crystal  symmetry  case  functional  remark  result  experiment
cubic BaNb<sub>2</sub>O<sub>6</sub>Sr  Fm-3m  -  PBE  -  atomic volume 13.7 Å³ per atom  -
rhombohedral CoFeSi<sub>4</sub>  R-3m  biaxially strained by +2.4% in the (0001) plane  PBEsol  -  ε<sub>zz</sub> (z normal to the (0001) plane) -2.234 %  -
orthorhombic Co<sub>5</sub>Ir  Cmmm  -  PBEsol  -  longest Co–neighbour distance in the first coordination sphere 2.528 Å  -
monoclinic Br<sub>4</sub>Si  P2<sub>1</sub>/c  pressure: 1.5 GPa  r²SCAN  doubtful  average electron effective mass 0.65 m₀  -
rhombohedral CNNbZr  R3m  -  revTPSS  -  DOS within ~0.2 eV of E<sub>F</sub> 0.333 states/eV per atom; ⟨v<sub>F</sub>⟩ 6.624 10⁵ m/s  -
cubic perovskite O<sub>3</sub>SrZr  -  structure relaxed from Pmmm at 5 GPa  PBEsol  -  a 4.088 Å; crystallographic density D<sub>x</sub> 5.513 g/cc; average nearest-neighbor distance 2.213 Å; minimum Zr–neighbor distance d<sub>min</sub> 2.044 Å  O3SrZr (cubic perovskite, Pm-3m) at ambient pressure: a = 4.154 Å (high-temperature phase, stable above 1360 K); O3SrZr (cubic, Pm-3m) at ambient pressure: density 5.48 g/cm³ (theoretical density)
S<sub>2</sub>Zr  -  sheet  HSEsol  -  calculated smallest direct gap 2.557 eV  -
SnMo3Te8  Pm  -  rVV10  -  calculated E<sub>g</sub> 0.00 eV  -
MgS<sub>4</sub>Sc<sub>2</sub> thiospinel  -  -  LAK  -  calculated E<sub>g</sub> 2.27 eV  band gap 3.0 eV (powder, 300 K, optical)
WC-type NNb  P-6m2  -  LDA  -  atomic volume 10.5 Å³ per atom  volume 10.44 Å³/atom (diffraction)
monoclinic Ga<sub>2</sub>MgS<sub>2</sub>Se<sub>2</sub>  C2  biaxially strained by +2.25% in the (001) plane  PBEsol  -  average electron effective mass 0.21 m₀  -
monoclinic InN<sub>3</sub>Sc<sub>2</sub>  C2/m  C2/m ordering, 50% unlike pairs  PBEsol  doubtful: it includes the strain energy of another functional's geometry  total energy minus that of the C2/m configuration in which 44% of pairs are unlike 5.849 meV per atom  -
orthorhombic Ge<sub>3</sub>O<sub>8</sub>Si  Pmmm  -  PW91  doubtful: it includes the strain energy of another functional's geometry  energy per atom referenced to the Immm atomic arrangement 9.915 meV per atom  -
ThO2  Fm-3m  -1% biaxial strain in the (001) plane  r²SCAN  doubtful  average electron effective mass 1.50 m₀  -
CaGa2  P63/mmc  -1% biaxial strain in the (0001) plane  revTPSS  -  DOS within ~0.2 eV of E<sub>F</sub> 0.139 states/eV per atom  -
tetragonal AgIn<sub>2</sub>  I4/mmm  -  SevenNet-0 (machine-learned potential)  -  atomic volume 23.1 Å³ per atom  AgIn2 (I4/mcm): volume 22.17 Å³/atom (diffraction)